CdMg$_{2}$Te$_{6}$Zn$_{3}$ (P3m1, trigonal) / evGW0@r2SCAN / computed smallest valence-to-conduction band gap at the same k-point: 2.482 eV
Mg2CdHgZn2Te6 (P2), -2.4% biaxial strain in the (001) plane / DFT (r2SCAN) / computed smallest valence-to-conduction band gap at the same k-point: 0.970 eV
ordered Ge$_{0.25}$Sn$_{0.75}$O$_{2}$ (Pmmm, orthorhombic) / GW (G0W0@r2SCAN) / computed smallest valence-to-conduction band gap at the same k-point: 2.807 eV
SiS2 (P3221), at 4.5 GPa / HISS / computed smallest valence-to-conduction band gap at the same k-point: 3.863 eV
ordered In$_{0.8}$Ga$_{0.2}$P$_{0.2}$As$_{0.8}$ (R3m, rhombohedral), +3% (0001) biaxial strain / hybrid DFT (HSE06) / computed smallest valence-to-conduction band gap at the same k-point: 0.360 eV
AlBeGaSe$_{4}$ (I$\bar{4}$, tetragonal), -0.8% (001) biaxial strain / DFT (LDA) / computed smallest valence-to-conduction band gap at the same k-point: 1.682 eV
Ag$_{2}$Cs$_{2}$HfSSe$_{3}$ (P1, triclinic) / mBJ / computed smallest valence-to-conduction band gap at the same k-point: 3.195 eV
F$_{8}$Sn$_{2}$Zr (C2/m, monoclinic) / DD-r2SCANH+SOC / computed smallest valence-to-conduction band gap at the same k-point: 6.751 eV
ordered Mg$_{0.5}$Zn$_{0.5}$S (Pmmn, orthorhombic) / MS-B86bl / computed smallest valence-to-conduction band gap at the same k-point: 1.825 eV
AlB$_{4}$N$_{5}$ (I$\bar{4}$, tetragonal) / hybrid DFT (HSE06) / computed smallest valence-to-conduction band gap at the same k-point: 6.152 eV
BiCaIO$_{2}$ (I4mm, tetragonal), constrained to the PbBiO$_{2}$I lattice / mBJ / computed smallest valence-to-conduction band gap at the same k-point: 2.820 eV
CaLaAgS3 (P21/m) / DFT-PBEsol / computed smallest valence-to-conduction band gap at the same k-point: 1.167 eV
SeTe$_{2}$ (P6$_{3}$mc, hexagonal) / GW (G0W0@r2SCAN) / computed smallest valence-to-conduction band gap at the same k-point: 0.801 eV
CuLuOS (R$\bar{3}$m, rhombohedral) / DD-RSH-CAM / computed smallest valence-to-conduction band gap at the same k-point: 3.337 eV
cubic trihafnium tetranitride / GLLB-SC / computed smallest valence-to-conduction band gap at the same k-point: 2.271 eV; vs experimental value: band gap 2.05 eV (soft X-ray absorption and emission spectroscopy)
GeLi$_{2}$S$_{2}$Se$_{2}$Sr (C2, monoclinic) / RS-DDH / computed smallest valence-to-conduction band gap at the same k-point: 3.018 eV
silicon(IV) selenide (I$\bar{4}$2d, tetragonal), constrained to the SiS$_{2}$ lattice / LC-ωPBE / computed smallest valence-to-conduction band gap at the same k-point: 6.987 eV
InGa4Sb5 (R3m) / hybrid DFT (HSE06) / computed smallest valence-to-conduction band gap at the same k-point: 0.407 eV
HgNa$_{2}$S$_{3}$SiTe (Cm, monoclinic) / DFT-PBEsol / computed smallest valence-to-conduction band gap at the same k-point: 1.173 eV
AuLaO$_{2}$S (P2$_{1}$, monoclinic), -2.4% (001) biaxial strain / hybrid DFT (HSE06) / computed smallest valence-to-conduction band gap at the same k-point: 2.600 eV / energy relative to the unstrained structure: 7.202 meV atom⁻¹ / direction-averaged in-plane stress σ$_{ip}$ (positive for tension): -2.418 GPa
CsFH (C2/m, monoclinic), P = 3 GPa / hybrid DFT (HSE06) / computed smallest valence-to-conduction band gap at the same k-point: 7.344 eV
Al2S3 (C2/m), -3% biaxial strain in the (001) plane, other dimensions held / DD-RSH-CAM / computed smallest valence-to-conduction band gap at the same k-point: 4.154 eV; vs experimental value: unstrained Al2S3 (P61): band gap 4.1 eV
AuCs$_{3}$I$_{2}$ (I4/mmm, tetragonal) / N12 / computed smallest valence-to-conduction band gap at the same k-point: 2.953 eV
barium aluminum tantalate (Fm$\bar{3}$m, cubic) / DD-RSH-CAM / computed smallest valence-to-conduction band gap at the same k-point: 6.478 eV